Computed values

At the BEEF-vdW level, TaNi6Cd [P4/mmm] shows a DOS near E_F (about ±0.2 eV) of 0.915 states/eV per atom.
According to MACE-MPA-0 (machine-learned potential), Mg6PbO8 [No. 225] has a G_H of 75.68 GPa, an isotropic Young's modulus in the Voigt–Reuss–Hill (VRH) scheme of 187.5 GPa, a single-crystal elastic constant C11 of 186.8 GPa, a single-crystal elastic constant C12 of 86.20 GPa, a single-crystal elastic constant C44 of 99.49 GPa and a ν_H of 0.239.
At the DFT (PBEsol) level, PtCoSi [No. 129] shows a heat of formation of -0.60 eV atom⁻¹.
At the r2SCAN meta-GGA level, MoPt [No. 187] (remark: without LO-TO splitting) shows a maximum zone-center phonon frequency (no LO-TO splitting) of 212 cm⁻¹.
According to r2SCAN meta-GGA, Hf2GaP [No. 194] has a volumetric mass density of 10.01 g/cm3, a mean nearest-neighbour distance of 2.614 Å, a lattice parameter along the a axis of 3.551 Å, a c lattice constant of 13.90 Å and a mean distance between the phosphorus site and the 6 closest atoms of 2.534 Å.
According to DFT (PBEsol), LiAgSO4 [No. 82] has a single-crystal elastic constant C33 of 57.06 GPa, a single-crystal elastic constant C44 of 13.47 GPa, a ν_H of 0.387, a polycrystalline longitudinal sound velocity of 4.177 km s⁻¹, a S-wave velocity of the polycrystalline material of 1.793 km s⁻¹ and a Debye characteristic temperature from elastic data of 251.2 K.
At the DFT-LDA level, ZrGeO4 (zirconium germanate) [No. 65] shows an electron effective mass m* of 0.39 m0.
According to HSE12, orthorhombic nickel monosilicide [No. 62] (-1% strain applied along the [100] axis) has a V/N of 11.7 A^3/atom. When unstrained NiSi (Pnma) is measured, the volume is 12.09 Å³/atom (diffraction).
At the optB88-vdW level, ScTa2Ru3 [No. 123] (with the lattice vectors of LaTa2Ru3) shows a DOS near E_F (about ±0.2 eV) of 0.702 states/eV per atom.
At the r2SCAN meta-GGA level, W2HfSi2C5 [No. 156] shows a V/N of 12.4 A^3/atom.
At the TM level, ScZrTi2As2 [No. 107] (with the lattice vectors of ScZrTi2Sb2) shows a DOS near E_F (about ±0.2 eV) of 0.828 states/eV per atom.
According to HSE06 hybrid DFT, ScPt2In [No. 123] has a bulk modulus B of 154 GPa.
According to HSE06+BSE, Ba2SrPbTe2S2 [No. 10] has a n at 589 nm including e–h interaction of 3.089.
According to DFT (PBEsol), YScCu2Ge2 [No. 156] (remark: without LO-TO splitting) has a maximum zone-center phonon frequency (no LO-TO splitting) of 258 cm⁻¹.
According to DFT (PBEsol), SrMoF6 [No. 149] ((11-20) plane strained biaxially by +1.6%) has a wavenumber of the lowest-lying optical phonon at the Brillouin zone centre (negative if imaginary) of -40.19 cm⁻¹.
At the r2SCAN+D4 level, Zn2AsN3 [No. 36] shows an average high-frequency dielectric constant of 5.718 and a n_avg (long-wavelength limit, mean over directions) of 2.391.
According to DFT (PBEsol), MgHfZnGa [No. 47] (with the lattice vectors of MgTiZnGa) (remark: without LO-TO splitting) has a maximum zone-center phonon frequency (no LO-TO splitting) of 334 cm⁻¹.
According to r2SCAN+rVV10, Ti2NbCN2 [No. 44] has a heat of formation of -1.53 eV atom⁻¹.
According to HSE12, SrCa2NAs [No. 123] has a computed energy gap of 1.34 eV.
At the DFT (PBEsol) level, CaMnSi2O6 [No. 148] shows a largest atomic spin magnetic moment of 4.323 μB.
At the DFT (PBEsol) level, VNiIrPt [No. 47] shows a heat of formation of -0.38 eV atom⁻¹.
At the AM05 level, MgTiCuZn [No. 216] shows a DOS near E_F (about ±0.2 eV) of 0.535 states/eV per atom and an average electron speed at the Fermi level of 4.113 10⁵ m/s.
At the PET-OMat-S (machine-learned potential) level, V6InSb [No. 200] shows a wavenumber of the lowest-lying optical phonon at the Brillouin zone centre (negative if imaginary) of 83.70 cm⁻¹.
At the PET-OMAD-S (machine-learned potential) level, ordered Mg0.8Zn0.2O [No. 166] (remark: without LO-TO splitting) shows a maximum zone-center phonon frequency (no LO-TO splitting) of 666 cm⁻¹.
At the PET-OMAD-S (machine-learned potential) level, ordered CdS0.5Se0.5 [No. 115] ((110)-plane biaxial strain: +4.5%, cell clamped out of plane) shows a ΔE vs. the undeformed cell of 35.10 meV atom⁻¹ and an avg. in-plane stress (+ = tension) of 4.346 GPa.
At the DFT (PBEsol) level, Cd4BeS5 [No. 119] shows a wavenumber of the lowest-lying optical phonon at the Brillouin zone centre (negative if imaginary) of 40.66 cm⁻¹.
At the HSE06 hybrid DFT level, Ti2Cd [I4/mmm] shows a V/N of 18.2 A^3/atom. As measured, Ti2Cd (I4/mmm) has a volume of 18.36 Å³/atom (diffraction).
At the GW (G₀W₀@r2SCAN) level, Cs4Sn3PbSb4 [No. 156] ((10-10) plane strained biaxially by -1.6%) shows a computed energy gap of 0.44 eV.
At the DFT-LDA level, Sr2Cd4AlInSi2 [C2] (at 1 GPa) shows a DOS near E_F (about ±0.2 eV) of 0.231 states/eV per atom.
At the optB86b-vdW level, Ca2PdNiZn [Imm2] shows a DOS near E_F (about ±0.2 eV) of 0.463 states/eV per atom.
At the r2SCAN+rVV10 level, SrCaS2O8 [P-3m1] shows a V/N of 14.6 A^3/atom.
According to HSE06 hybrid DFT, Rh2In2Sn [P-3m1] (-3% biaxial strain in the (0001) plane) has a computed energy gap of 0.00 eV.